Simulation summary

At the GGA-PBEsol level, IrCuAl [#74] (under 12 GPa pressure) shows a DOS near E$_F$ (about ±0.2 eV) of 0.496 states/eV per atom.
At the WC level, TaP [#109] shows a theoretical energy gap of 0.00 eV. As measured, it has a band gap of 0 eV (metallic, no gap).
According to MACE-MPA-0 (machine-learned potential), dhcp Al has a lowest optical phonon frequency at Γ (imaginary shown as negative) of 80.39 1/cm.
According to LDA, Cs$_2$Na$_2$PBr [#99] has a C$_{33}$ of 29.06 GPa, a C$_{44}$ of 4.89 GPa, a Poisson's ratio (Voigt–Reuss–Hill average) of 0.321, a speed of sound (longitudinal, polycrystalline) of 2.930 km s⁻¹, a shear sound speed (polycrystalline) of 1.505 km s⁻¹ and a θ$_D$^el of 158.5 K.
According to RPBE, InAlAsBi [#25] ((100) biaxial strain, ε$_∥$ = -3%, ε$_⊥$ = 0) has a total energy per atom referenced to zero strain of 19.73 meV/atom and a direction-averaged in-plane stress σ$_{ip}$ (positive for tension) of -3.389 GPa.
According to r²SCAN, TaNi2 [I4/mmm] has a DOS near E$_F$ (about ±0.2 eV) of 0.394 states/eV per atom and a mean Fermi speed of 4.527 10⁵ m/s.
At the rSCAN level, MgLa$_2$O$_4$ [#139] shows a theoretical energy gap of 2.90 eV.
According to MACE-MPA-0 (machine-learned potential), MgNb$_2$O$_6$ [#113] (uniaxial [110] strain of +0.75%) has a total energy per atom referenced to zero strain of 0.604 meV/atom and a uniaxial stress σ (positive in tension) of 2.114 GPa.
At the PET-OMat-S (machine-learned potential) level, Cd$_3$GaN [#221] shows a speed of sound (longitudinal, polycrystalline) of 3.329 km s⁻¹, a shear sound speed (polycrystalline) of 1.170 km s⁻¹ and a θ$_D$^el of 145.4 K.
At the PW91 level, InAlO$_3$ [#167] shows a formation energy from the elements of -2.27 eV atom⁻¹.
According to GGA-PBE, GeSi$_6$C$_6$Sn [#160] (uniaxial [11$\bar{2}$0] strain of -1%) has a lattice parameter a of 3.223 Å, a unit-cell edge length c of 58.14 Å, a theoretical density of 4.141 g/cm3, a mean nearest-neighbor separation of 1.943 Å, a shortest Si–X distance (X in the first shell) of 1.844 Å and a largest Si–ligand distance in the first coordination shell of 1.959 Å.
At the GGA-PBEsol level, TaNbN$_2$ [#44] (-3% isotropic strain within the (001) plane) shows a lattice parameter a of 2.799 Å, a cell parameter along the b axis of 2.799 Å, a unit-cell edge length c of 10.37 Å, a theoretical density of 12.34 g/cm3, a mean nearest-neighbor separation of 2.159 Å and a shortest Nb–X distance (X in the first shell) of 2.162 Å.
According to r²SCAN+D4, Cd2SSe [P4/mmm] (-0.8% uniaxial strain along [001]) has a theoretical energy gap of 0.16 eV.
According to GGA-PBE, Li$_4$NH [#88] has a formation energy from the elements of -0.41 eV atom⁻¹.
According to r²SCAN, Sb$_2$S$_2$Te [#139] (remark: doubtful) has a DOS near E$_F$ (about ±0.2 eV) of 0.115 states/eV per atom.
According to r²SCAN+rVV10, WSn$_3$STe$_7$ [#6] (lattice fixed to that of WMo$_3$STe$_7$) has a mean nearest-neighbor separation of 2.769 Å and an average nearest-neighbor distance at the 8-coordinate Sn site of 3.057 Å.